Computed values

At the DFT (LDA) level, TiRuAl₂ in F4̄3m, cubic (at a pressure of 12 GPa) shows a computed smallest direct gap of 0.544 eV. At the rev-vdW-DF2 level, CaCdC₄N₄S₄ in C2, monoclinic shows a computed smallest direct gap of 2.853 eV. According to hybrid DFT (HSE06), Li2GeMoN4 in I-4 (+2% biaxial strain in the (001) plane) has a computed smallest direct gap of 2.873 eV, a ΔE vs. the undeformed cell of 3.041 meV atom⁻¹ and a mean in-plane stress (negative in compression) of 2.027 GPa. According to evGW0@PBEsol, Sr4HfPbO8 in P2/m (+6.75% shear strain between [001] and [010]) has a computed smallest direct gap of 3.247 eV. According to DFT (r2SCAN), Sr₃SSe₂ in P3̄m1, trigonal has a computed smallest direct gap of 3.215 eV. At the HSE06+D3(BJ) level, SiTe₂ (silicon ditelluride) in Ibam, orthorhombic shows a computed smallest direct gap of 0.657 eV. According to MN15-L, ordered In₀.₅Ga₀.₂₅Al₀.₂₅As₀.₇₅P₀.₂₅ in Cm, monoclinic ((001) in-plane biaxial strain of -2%) has a computed smallest direct gap of 1.313 eV. At the DD-RSH-CAM level, Zn₃Cd₃Se₂Te₄ in P3m1, trigonal shows a computed smallest direct gap of 1.162 eV. At the r²SCAN0+SOC level, Ba₂GaTaO₆ in Fm3̄m, cubic shows a computed smallest direct gap of 6.519 eV. According to r²SCAN+rVV10, AlB₂N₃ in Cm, monoclinic (at a pressure of 10 GPa) has a computed smallest direct gap of 3.815 eV. In experiments on GaAl2N3 (alloy, P63mc), the band gap is 4.87 eV (film, optical transmittance and reflectance). At the DFT (r2SCAN) level, GaAl₂N₃ in P4/nmm, tetragonal (at a pressure of 20 GPa) shows a computed smallest direct gap of 3.651 eV. According to HSE06+D3, S in Cmme (at 1.5 GPa) has a computed smallest direct gap of 1.601 eV. At the hybrid DFT (HSE06) level, ordered In₀.₅Ga₀.₅As₀.₂₅Sb₀.₂₅P₀.₅ in Pm, monoclinic (at a pressure of 0.5 GPa) shows a computed smallest direct gap of 0.689 eV. According to evGW0@r²SCAN, MgIn₂Se₄ (magnesium indium selenide) in I4̄2m, tetragonal has a computed smallest direct gap of 2.317 eV. According to hybrid DFT (HSE06), KAg3TiSe4 in P-43m has a computed smallest direct gap of 2.710 eV and a harmonic average of the effective mass of holes over crystal directions of 0.645 m₀. At the PBEsol+D3 level, Cs₃SO₄H in P4̄3m, cubic shows a computed smallest direct gap of 2.883 eV.